Within HSE06, KBiZr2O6 (P4mm, tetragonal) is found to have a calculated E_gap of 4.5 eV.

K4NiSb2S8 (P-1) (on the lattice of K4NiP2S8) was studied in HISS+SOC, where its calculated E_gap equals 3.4 eV.

Within HSE06, CaRuCu2 (R3m) is found to have a calculated E_gap of 0.0 eV.

Cd2HgZnS4 (P-4m2) was studied in DD-r²SCANH, where its calculated E_gap equals 2.1 eV.

LiHSe (Amm2, orthorhombic) was studied in PBE0, where its calculated E_gap equals 3.4 eV.

Ba2CaSe3 (P-3m1, trigonal) (on the lattice of Ba2CaS3) was studied in HSE06, where its calculated E_gap equals 2.5 eV.

NaTlFe2Se4 (C2, monoclinic) was studied in r²SCAN (remark: doubtful: it relaxed to a cell whose proportions differ from the given one's by over 8%), where its calculated E_gap equals 1.1 eV.

Ca3SeC3 (P-6m2) (-0.75% uniaxial strain along [0001]) was studied in B3LYP, where its calculated E_gap equals 2.4 eV.

LaBrI2 (Cmcm, orthorhombic) was studied in r²SCAN+D3(BJ), where its calculated E_gap equals 2.7 eV.

Within r²SCAN, ordered SrSe0.5Te0.5 (R3m, rhombohedral) is found to have a calculated E_gap of 2.2 eV.

ordered CdSn0.5Si0.5P2 (I-4, tetragonal) (+1.2% biaxial strain in the (110) plane) was studied in r²SCAN, where its calculated E_gap equals 1.5 eV.

Within HSE06, K2NaGaI4 (P2/m) is found to have a calculated E_gap of 3.9 eV.

K2ScO6Cl (Fm-3m, cubic) was studied in evGW0@r²SCAN, where its calculated E_gap equals 3.3 eV.

Within SCAN0, Ca2AuAs (R3m) is found to have a calculated E_gap of 1.3 eV.

LuHBr (R-3m) (on the lattice of LuHCl) was studied in HSE06+D3(BJ), where its calculated E_gap equals 0.0 eV.

Within r²SCAN+SOC, Rh4SbAs3Se4 (R3, rhombohedral) is found to have a calculated E_gap of 0.9 eV.

Within r²SCAN+SOC, NbW3Mo6 (Amm2) is found to have a calculated E_gap of 0.0 eV.

BiN2F5 (Immm, orthorhombic) (+2.4% shear strain between [010] and [100]) was studied in GW (G₀W₀@HSE06), where its calculated E_gap equals 7.0 eV.

Within r²SCAN, Tl2In3P3S3 (Pm, monoclinic) is found to have a calculated E_gap of 0.6 eV.

CaFe2Si2 (Fmmm, orthorhombic) was studied in HSE06, where its calculated E_gap equals 0.0 eV.

YRh4P3 (P4/mmm, tetragonal) was studied in HSE06, where its calculated E_gap equals 0.0 eV.

Within HSE06, Cs6OTe2 (P-3m1) is found to have a calculated E_gap of 2.6 eV.

Within GFN1-xTB (tight binding), ordered Sn0.5Ge2.5C (Cmm2, orthorhombic) (at 8 GPa) (remark: doubtful: it relaxed to a cell whose proportions differ from the given one's by over 8%) is found to have a calculated E_gap of 0.0 eV.

In the lab, unstrained CuPS3 (P42/mnm) shows a band gap of 2.2 eV (298 K, UV-vis diffuse reflectance). CuPS3 (P42/mnm) (+3.6% uniaxial strain along [001]) was studied in PBEsol+U, where its calculated E_gap equals 1.3 eV.